LDA predicts that orthorhombic Sc$_2$InN$_3$ (Immm, no. 71) (-2.4% uniaxial strain along [100]) has a calculated bandgap energy of 0.91 eV.
HSE06 predicts that orthorhombic PbBr$_2$ (Cmce, no. 64) (+1% biaxial strain in the (001) plane) has a calculated bandgap energy of 3.19 eV. Experimentally, unstrained PbBr2 (Pnma) has a band gap of 4.1 eV (8 K, two-photon excitation spectroscopy).